* orthorhombic dicobalt silicide: r2SCAN+rVV10//rev-vdW-DF2 enthalpy of formation -0.35 eV/atom [observed: formation enthalpy = -123 kJ/mol, or -0.425 eV per atom (give or take 0.021, at 298 K, by Knudsen effusion mass spectrometry)]
* Ti2CN (space group I41/amd), ordered alloy: RPBE on r2SCAN geometries enthalpy of formation (against diamond) -1.24 eV/atom
* 3R-zirconium dichloride: r2SCAN+rVV10//rev-vdW-DF2 (remark: not checked against measurements) enthalpy of formation -2.04 eV/atom [observed: ZrCl2 (phase not stated): formation enthalpy = -124.3 kcal/mol (298 K)]
* anti-bixbyite zinc nitride: rev-vdW-DF2 (remark: not checked against measurements) enthalpy of formation 0.04 eV/atom [observed: formation enthalpy = -23 kJ/mol (cubic)]
* NbO2 (niobium dioxide) (space group I41/a): optB88-vdW//rev-vdW-DF2 (remark: not checked against measurements) enthalpy of formation -2.81 eV/atom [observed: NbO2 (α, I41/a): formation enthalpy = -795.3 kJ/mol (298 K)]
* CoSi2 (space group Fm-3m): optB86b-vdW on r2SCAN geometries enthalpy of formation -0.45 eV/atom [observed: formation enthalpy = -23.6 kcal/mol (CaF2 type, 298 K)]
* V2AlC (space group P63/mmc): PBEsol on r2SCAN geometries enthalpy of formation (against diamond) -0.58 eV/atom
* W2B (ditungsten boride) (space group I4/mcm): optB88-vdW//rev-vdW-DF2 (remark: not checked against measurements) enthalpy of formation -0.22 eV/atom [observed: formation enthalpy = -66.9 kJ/mol, or -0.231 eV/atom (tetragonal, 298 K)]
* Pt3Al (space group P4/mbm): r2SCAN+rVV10//rev-vdW-DF2 enthalpy of formation -0.73 eV/atom [observed: formation enthalpy = -280 kJ/mol (quoted from the de Boer 1988 and Pretorius 1991 compilations)]
* Nb3Si2 (space group P4/mbm): r2SCAN+rVV10//rev-vdW-DF2 enthalpy of formation -0.72 eV/atom
* CuO (cupric oxide) (space group P42/mmc): r2SCAN+rVV10//rev-vdW-DF2 (remark: not checked against measurements; open d shells are described poorly without a U) enthalpy of formation -0.80 eV/atom [observed: CuO (tenorite, C2/c): formation enthalpy = -157.3 kJ/mol (298 K)]
* theta-copper dialuminide (space group I4/mcm): r2SCAN+rVV10//rev-vdW-DF2 enthalpy of formation -0.16 eV/atom [observed: formation enthalpy = -40.2 kJ/mol (θ)]
* HfC (hafnium carbide) (space group Fm-3m): PBEsol on rescaled r2SCAN geometries enthalpy of formation -1.01 eV/atom [observed: formation enthalpy = -230.3 kJ/mol, or -1.193 eV/atom (B1, 298 K)]
* Zr5Si4 (space group P41212): optB88-vdW//rev-vdW-DF2 enthalpy of formation -0.85 eV/atom [observed: formation enthalpy = -195.3 kcal/mol, or -0.941 eV/atom (298 K)]
* ZrCl (zirconium monochloride) (space group R-3m): RPBE//rev-vdW-DF2 (remark: not checked against measurements) enthalpy of formation -1.22 eV/atom [observed: formation enthalpy = -63 kcal/mol, or -1.37 eV/atom (single crystal, 298.15 K)]
* TaN (tantalum nitride) (space group P-62m): RPBE on r2SCAN geometries enthalpy of formation -0.98 eV/atom [observed: TaN (phase not stated): formation enthalpy = -58.2 kcal/mol (298 K)]